Simulation summary

At the LDA (VWN) level, Ni shows a magnetic moment of 0.58 μB/atom. When Ni (Fm-3m) is measured, the saturation moment per atom is 0.62 μB (experimental value quoted from the CRC Handbook).
At the HSE06 level, KLaTi$_2$O$_6$ [#12] shows a calculated smallest direct gap of 5.162 eV.